{"compound": "Ti-Ta-Pd compound TiTa2Pd", "space_group": "No. 99", "method": "DFT (r2SCAN)", "remark": "metallic, and in good metals electrons carry most of the heat", "B/G ratio": 3.30, "P-wave velocity VP [km/s]": 4.50, "transverse acoustic velocity [km/s]": 2.09, "average sound velocity [km/s]": 2.36, "Debye temperature θD [K]": 274, "κph,min [W m-1 K-1]": 0.74}
{"compound": "niobium molybdenum germanide NbMo2Ge6", "space_group": "No. 21", "method": "DFT (r2SCAN)", "remark": "metallic, and in good metals electrons carry most of the heat", "B/G ratio": 1.41, "P-wave velocity VP [km/s]": 6.16, "transverse acoustic velocity [km/s]": 3.72, "average sound velocity [km/s]": 4.12, "Debye temperature θD [K]": 492, "κph,min [W m-1 K-1]": 1.2}
{"compound": "strontium gallium silicide Sr5Ga5Si", "space_group": "No. 187", "method": "DFT (r2SCAN)", "remark": "metallic, and in good metals electrons carry most of the heat", "B/G ratio": 1.76, "P-wave velocity VP [km/s]": 3.95, "transverse acoustic velocity [km/s]": 2.24, "average sound velocity [km/s]": 2.50, "Debye temperature θD [K]": 249, "κph,min [W m-1 K-1]": 0.53}
{"compound": "Bi2YbO4Cl", "space_group": "No. 123", "method": "DFT (r2SCAN)", "B/G ratio": 1.85, "P-wave velocity VP [km/s]": 3.95, "transverse acoustic velocity [km/s]": 2.21, "average sound velocity [km/s]": 2.46, "Debye temperature θD [K]": 288, "κph,min [W m-1 K-1]": 0.72}
{"compound": "Y-Sc-Ni compound YScNi10", "space_group": "No. 47", "method": "DFT (r2SCAN)", "remark": "metallic, and in good metals electrons carry most of the heat", "B/G ratio": 2.09, "P-wave velocity VP [km/s]": 6.00, "transverse acoustic velocity [km/s]": 3.25, "average sound velocity [km/s]": 3.62, "Debye temperature θD [K]": 460, "κph,min [W m-1 K-1]": 1.3}
{"compound": "Pb2TeO5", "space_group": "No. 15", "method": "DFT (r2SCAN)", "B/G ratio": 2.27, "P-wave velocity VP [km/s]": 3.83, "transverse acoustic velocity [km/s]": 2.01, "average sound velocity [km/s]": 2.25, "Debye temperature θD [K]": 273, "κph,min [W m-1 K-1]": 0.72}
{"compound": "AgAsSeO6", "space_group": "No. 149", "method": "DFT (r2SCAN)", "B/G ratio": 2.72, "P-wave velocity VP [km/s]": 5.21, "transverse acoustic velocity [km/s]": 2.59, "average sound velocity [km/s]": 2.90, "Debye temperature θD [K]": 378, "κph,min [W m-1 K-1]": 1.1}
{"compound": "Mg-Pd compound MgPd5", "space_group": "No. 12", "method": "DFT (r2SCAN)", "remark": "metallic, and in good metals electrons carry most of the heat", "B/G ratio": 3.10, "P-wave velocity VP [km/s]": 4.69, "transverse acoustic velocity [km/s]": 2.23, "average sound velocity [km/s]": 2.51, "Debye temperature θD [K]": 302, "κph,min [W m-1 K-1]": 0.83}
{"compound": "cerium cobalt boride CeCo12B6", "space_group": "No. 166", "method": "DFT (r2SCAN)", "remark": "metallic, and in good metals electrons carry most of the heat", "B/G ratio": 1.75, "P-wave velocity VP [km/s]": 6.94, "transverse acoustic velocity [km/s]": 3.95, "average sound velocity [km/s]": 4.39, "Debye temperature θD [K]": 610, "κph,min [W m-1 K-1]": 1.8}
{"compound": "AgSbS2", "space_group": "Pnma", "method": "DFT (r2SCAN)", "B/G ratio": 2.78, "P-wave velocity VP [km/s]": 3.30, "transverse acoustic velocity [km/s]": 1.63, "average sound velocity [km/s]": 1.83, "Debye temperature θD [K]": 189, "κph,min [W m-1 K-1]": 0.44}
{"compound": "Hf-Nb-Au compound Hf2Nb2Au", "space_group": "No. 139", "method": "DFT (r2SCAN)", "remark": "metallic, and in good metals electrons carry most of the heat", "B/G ratio": 2.76, "P-wave velocity VP [km/s]": 4.20, "transverse acoustic velocity [km/s]": 2.08, "average sound velocity [km/s]": 2.33, "Debye temperature θD [K]": 259, "κph,min [W m-1 K-1]": 0.65}
{"compound": "Sr-La-Zn compound Sr2LaZn6", "space_group": "No. 191", "method": "DFT (r2SCAN)", "remark": "metallic, and in good metals electrons carry most of the heat", "B/G ratio": 2.73, "P-wave velocity VP [km/s]": 3.55, "transverse acoustic velocity [km/s]": 1.76, "average sound velocity [km/s]": 1.98, "Debye temperature θD [K]": 203, "κph,min [W m-1 K-1]": 0.47}
{"compound": "La3Ge3Cl2", "space_group": "No. 12", "method": "r²SCAN+rVV10", "remark": "metallic, and in good metals electrons carry most of the heat", "B/G ratio": 1.75, "P-wave velocity VP [km/s]": 4.44, "transverse acoustic velocity [km/s]": 2.53, "average sound velocity [km/s]": 2.81, "Debye temperature θD [K]": 283, "κph,min [W m-1 K-1]": 0.60}
{"compound": "tin ruthenium sulfide SnRuS", "space_group": "No. 14", "method": "DFT (r2SCAN)", "remark": "metallic, and in good metals electrons carry most of the heat", "B/G ratio": 2.33, "P-wave velocity VP [km/s]": 5.12, "transverse acoustic velocity [km/s]": 2.68, "average sound velocity [km/s]": 2.99, "Debye temperature θD [K]": 335, "κph,min [W m-1 K-1]": 0.82}
{"compound": "Zr-Ir compound Zr8Ir", "space_group": "No. 139", "method": "DFT (r2SCAN)", "remark": "metallic, and in good metals electrons carry most of the heat", "B/G ratio": 5.47, "P-wave velocity VP [km/s]": 4.05, "transverse acoustic velocity [km/s]": 1.55, "average sound velocity [km/s]": 1.76, "Debye temperature θD [K]": 188, "κph,min [W m-1 K-1]": 0.51}
{"compound": "rhodium telluride Rh5Te8", "space_group": "No. 164", "method": "DFT (r2SCAN)", "remark": "metallic, and in good metals electrons carry most of the heat", "B/G ratio": 2.23, "P-wave velocity VP [km/s]": 3.65, "transverse acoustic velocity [km/s]": 1.94, "average sound velocity [km/s]": 2.16, "Debye temperature θD [K]": 225, "κph,min [W m-1 K-1]": 0.51}
{"compound": "Zr-Cu-Ga compound Zr2Cu2Ga3", "space_group": "No. 63", "method": "DFT (r2SCAN)", "remark": "metallic, and in good metals electrons carry most of the heat", "B/G ratio": 1.70, "P-wave velocity VP [km/s]": 5.55, "transverse acoustic velocity [km/s]": 3.19, "average sound velocity [km/s]": 3.54, "Debye temperature θD [K]": 415, "κph,min [W m-1 K-1]": 1.0}
{"compound": "Rb2Si4O9", "space_group": "No. 176", "method": "DFT (r2SCAN)", "B/G ratio": 1.42, "P-wave velocity VP [km/s]": 7.21, "transverse acoustic velocity [km/s]": 4.35, "average sound velocity [km/s]": 4.81, "Debye temperature θD [K]": 616, "κph,min [W m-1 K-1]": 1.6}
{"compound": "CuBiOSe", "space_group": "No. 129", "method": "DFT (r2SCAN)", "B/G ratio": 2.59, "P-wave velocity VP [km/s]": 3.85, "transverse acoustic velocity [km/s]": 1.94, "average sound velocity [km/s]": 2.18, "Debye temperature θD [K]": 251, "κph,min [W m-1 K-1]": 0.64, "experiment": "longitudinal speed of sound 3290 m/s, transverse speed of sound 1900 m/s, or 1.9 km/s, mean speed of sound 2.107 km/s (polycrystal, 295 K, Debye average of ultrasonic speeds), Debye temperature 243 K (polycrystal, from elastic constants, from ultrasonic speeds of sound)"}
{"compound": "titanium vanadium oxide Ti2V2O7", "space_group": "No. 1", "method": "r²SCAN+U", "B/G ratio": 2.27, "P-wave velocity VP [km/s]": 7.13, "transverse acoustic velocity [km/s]": 3.76, "average sound velocity [km/s]": 4.20, "Debye temperature θD [K]": 544, "κph,min [W m-1 K-1]": 1.5}
{"compound": "Sr-Ag-Zn compound Sr3Ag4Zn2", "space_group": "No. 12", "method": "DFT (r2SCAN)", "remark": "metallic, and in good metals electrons carry most of the heat", "B/G ratio": 2.58, "P-wave velocity VP [km/s]": 3.28, "transverse acoustic velocity [km/s]": 1.66, "average sound velocity [km/s]": 1.86, "Debye temperature θD [K]": 186, "κph,min [W m-1 K-1]": 0.42}
{"compound": "lanthanum nickel silicide La2NiSi", "space_group": "No. 11", "method": "DFT (r2SCAN)", "remark": "metallic, and in good metals electrons carry most of the heat", "B/G ratio": 3.28, "P-wave velocity VP [km/s]": 3.36, "transverse acoustic velocity [km/s]": 1.56, "average sound velocity [km/s]": 1.76, "Debye temperature θD [K]": 179, "κph,min [W m-1 K-1]": 0.42}
{"compound": "SrLaMnTiO6", "space_group": "P1", "method": "r²SCAN+U", "B/G ratio": 2.12, "P-wave velocity VP [km/s]": 6.74, "transverse acoustic velocity [km/s]": 3.63, "average sound velocity [km/s]": 4.05, "Debye temperature θD [K]": 525, "κph,min [W m-1 K-1]": 1.5}
{"compound": "C11H12ClNO4", "space_group": "No. 2", "method": "r²SCAN+rVV10", "B/G ratio": 2.83, "P-wave velocity VP [km/s]": 4.03, "transverse acoustic velocity [km/s]": 1.98, "average sound velocity [km/s]": 2.22, "Debye temperature θD [K]": 314, "κph,min [W m-1 K-1]": 1.0}
{"compound": "Mo-Pt-Ga compound MoPt12Ga3", "space_group": "No. 123", "method": "DFT (r2SCAN)", "remark": "metallic, and in good metals electrons carry most of the heat", "B/G ratio": 2.96, "P-wave velocity VP [km/s]": 4.39, "transverse acoustic velocity [km/s]": 2.12, "average sound velocity [km/s]": 2.38, "Debye temperature θD [K]": 287, "κph,min [W m-1 K-1]": 0.79}
{"compound": "Mg-Zr-Al compound MgZr12Al3", "space_group": "No. 123", "method": "DFT (r2SCAN)", "remark": "metallic, and in good metals electrons carry most of the heat", "B/G ratio": 1.78, "P-wave velocity VP [km/s]": 5.38, "transverse acoustic velocity [km/s]": 3.05, "average sound velocity [km/s]": 3.39, "Debye temperature θD [K]": 364, "κph,min [W m-1 K-1]": 0.83}
{"compound": "AcTiAsO2", "space_group": "Cmcm", "method": "DFT (r2SCAN)", "remark": "metallic, and in good metals electrons carry most of the heat", "B/G ratio": 1.78, "P-wave velocity VP [km/s]": 5.37, "transverse acoustic velocity [km/s]": 3.04, "average sound velocity [km/s]": 3.38, "Debye temperature θD [K]": 392, "κph,min [W m-1 K-1]": 0.97}
{"compound": "magnesium indium sulfide MgIn5S8", "space_group": "No. 216", "method": "DFT (r2SCAN)", "remark": "metallic, and in good metals electrons carry most of the heat", "B/G ratio": 3.76, "P-wave velocity VP [km/s]": 4.54, "transverse acoustic velocity [km/s]": 2.01, "average sound velocity [km/s]": 2.27, "Debye temperature θD [K]": 237, "κph,min [W m-1 K-1]": 0.59}
{"compound": "Sr2NI", "space_group": "No. 166", "method": "r²SCAN+rVV10", "B/G ratio": 1.62, "P-wave velocity VP [km/s]": 4.23, "transverse acoustic velocity [km/s]": 2.46, "average sound velocity [km/s]": 2.73, "Debye temperature θD [K]": 272, "κph,min [W m-1 K-1]": 0.57}
{"compound": "ordered YSb0.8P0.2", "space_group": "No. 139", "method": "r²SCAN+rVV10", "remark": "metallic, and in good metals electrons carry most of the heat", "B/G ratio": 1.57, "P-wave velocity VP [km/s]": 4.74, "transverse acoustic velocity [km/s]": 2.78, "average sound velocity [km/s]": 3.08, "Debye temperature θD [K]": 302, "κph,min [W m-1 K-1]": 0.62}
{"compound": "La-Ru-Au compound La6Ru2Au", "space_group": "No. 12", "method": "DFT (r2SCAN)", "remark": "metallic, and in good metals electrons carry most of the heat", "B/G ratio": 2.37, "P-wave velocity VP [km/s]": 2.71, "transverse acoustic velocity [km/s]": 1.41, "average sound velocity [km/s]": 1.58, "Debye temperature θD [K]": 154, "κph,min [W m-1 K-1]": 0.33}
{"compound": "NdOCl", "space_group": "No. 129", "method": "DFT (r2SCAN)", "B/G ratio": 2.10, "P-wave velocity VP [km/s]": 4.85, "transverse acoustic velocity [km/s]": 2.62, "average sound velocity [km/s]": 2.92, "Debye temperature θD [K]": 328, "κph,min [W m-1 K-1]": 0.80}